Simulation summary

- Sc2InGaO6 [P-3m1, No. 164], at 1.5 GPa: DD-r2SCANH computed Eg^dir 4.800 eV
- CaBi2HfO6 [R3, No. 146], -3.6% biaxial strain in the (0001) plane, other dimensions held: MN15 computed Eg^dir 5.996 eV, strain energy 37.02 meV/atom, average in-plane stress (σxx + σyy)/2 (tensile > 0) -12.46 GPa
- double perovskite NaLa2TaO6, -2.4% biaxial strain in the (010) plane, other dimensions held: DFT (r2SCAN) computed Eg^dir 4.601 eV
- ordered Mg0.5Cd0.5S [P3m1, No. 156]: DFT (r2SCAN) computed Eg^dir 2.487 eV
- MgO [P3m1], +3.6% shear strain between [1-100] and [11-20]: HLE16 computed Eg^dir 5.329 eV; vs observed: unstrained MgO (Fm-3m): band gap = 7.8 eV
- zincblende cadmium telluride, +3% uniaxial strain along [001], other dimensions held: DFT (PBEsol) computed Eg^dir 0.523 eV; vs observed: unstrained CdTe (sphalerite, F-43m): band gap = 1.5 eV (at Γ)
- K2LaYO4 [P2/m], +3.38% shear strain between [010] and [001]: DD-RSH-CAM (remark: doubtful: differences from other cells or methods may come from unequal k-meshes, smearings or other settings) computed Eg^dir 6.838 eV
- SrBiPO6 [P312, No. 149], on the lattice of BaBiPO6: hybrid DFT (HSE06) computed Eg^dir 2.936 eV
- Sc2O2Se [P-3m1, No. 164]: vdW-DF3-opt2 computed Eg^dir 2.039 eV
- ThOsH6 [R-3m, No. 166], +3% biaxial strain in the (10-10) plane, other dimensions held: r2SCAN+rVV10 computed Eg^dir 2.792 eV
- MgHg3SSe2Te [Cm, No. 8], +2.4% biaxial strain in the (100) plane, other dimensions held: PBEsol0 computed Eg^dir 1.113 eV
- FrCs4HBr4 [I4/m], -1.5% uniaxial strain along [100]: DFT (PBEsol) computed Eg^dir 3.274 eV